Calculated properties

Q: What does Tersoff (force field) give for 4H-SiC (P63mc) (at 12 GPa)?
A: The volume is 9.6 Å³/atom.
Experimentally, SiC (R3m) at ambient pressure has a volume of 10.34 Å³/atom (diffraction).

Task: estimate the PBE+U result for CrCsOF$_3$ (Pbam, No. 55).
Answer: volume 17.9 Å³/atom

Q: What does PET-OMAD-S (machine-learned potential) give for VPO$_5$ (C2/m, No. 12)?
A: The volume is 12.0 Å³/atom.
Measurements on VPO5 (Pnma) find a volume of 11.87 Å³/atom (diffraction).

Task: estimate the PET-OMat-S (machine-learned potential) result for L12 ScAl3 (Pm-3m).
Answer: volume 17.3 Å³/atom

Task: estimate the PBE result for cubic BaZrO3 (Pm-3m) (started as P4mm).
Answer: volume 15.2 Å³/atom
When it is measured, the volume is 14.73 Å³/atom (diffraction).

Task: estimate the PBEsol result for WV$_3$C$_4$ (Pm-3m, No. 221).
Answer: volume 9.2 Å³/atom

Q: What does PBEsol give for CsPbBr2I (P4/mmm) (+0.8% biaxial strain in the (100) plane)?
A: The volume is 44.1 Å³/atom.

Q: What does revTPSS give for Al$_5$CuNiPt$_2$ (P3m1, No. 156) (uniaxial strain ∥ [0001]: +1.5%)?
A: The volume is 16.2 Å³/atom.

Q: What does PBE give for ordered Ba$_{0.5}$Ca$_{0.5}$HfO$_3$ (Imm2, No. 44)?
A: The volume is 14.0 Å³/atom.

Q: What does r²SCAN+rVV10 give for VMoP$_2$I$_2$ (P-6m2, No. 187)?
A: The volume is 24.6 Å³/atom.

Q: What does PBEsol give for BaK$_3$Se$_2$Cl (P4/mmm, No. 123)?
A: The volume is 37.9 Å³/atom.

Task: estimate the r²SCAN+rVV10 result for YGa2N3 (P-3m1).
Answer: volume 11.0 Å³/atom

Q: What does WC give for ordered Na$_{0.5}$Li$_{0.5}$NbO$_3$ (R3, No. 146)?
A: The volume is 12.0 Å³/atom.

Task: estimate the PBEsol result for Mg$_2$BaF$_6$ (P-3m1, No. 164).
Answer: volume 13.3 Å³/atom

Q: What does revTPSS give for hexagonal close-packed Ru?
A: The volume is 13.5 Å³/atom.
In the lab, Ru (P63/mmc) shows a volume of 13.55 Å³/atom (diffraction).

Task: estimate the RPBE result for wurtzite BeTe (under biaxial strain of +1.5% in the (0001) plane).
Answer: volume 23.9 Å³/atom

Task: estimate the MACE-MPA-0 (machine-learned potential) result for HfGeSiO$_6$ (P2, No. 3).
Answer: volume 18.3 Å³/atom

Q: What does PBE+U give for CrLiNa$_2$F$_7$ (Ima2, No. 46)?
A: The volume is 12.9 Å³/atom.

Q: What does r2SCAN give for Sn$_3$NbS$_8$ (Cmmm, No. 65) (P = 1.5 GPa)?
A: The volume is 21.9 Å³/atom.

Q: What does MACE-MPA-0 (machine-learned potential) give for ordered KCaAs$_{0.5}$P$_{0.5}$ (P4mm, No. 99)?
A: The volume is 31.9 Å³/atom.

Task: estimate the PBE+U result for Rb2TlCrF6 (Fm-3m).
Answer: volume 19.5 Å³/atom

Q: What does PET-OMAD-S (machine-learned potential) give for SnScSe$_2$I (I-4m2, No. 119) (uniaxial strain ∥ [001]: +1%)?
A: The volume is 32.5 Å³/atom.

Q: What does PBE give for Al$_3$Cr$_{12}$Hf (P4/mmm, No. 123)?
A: The volume is 13.5 Å³/atom.

Q: What does SevenNet-l3i5 (machine-learned potential) give for GaAlO3 (R32) (R32 order with 75% unlike pairs)?
A: The volume is 9.4 Å³/atom.